GdCuAs2 (P4/nmm): calculated and measured properties

Lattice constant a
- calculated, DFT (PBE): 3.935 Å
- lab: 3.917 Å (powder X-ray diffraction)

Lattice constant c
- calculated, DFT (PBE): 9.946 Å
- lab: 9.939 Å (powder X-ray diffraction)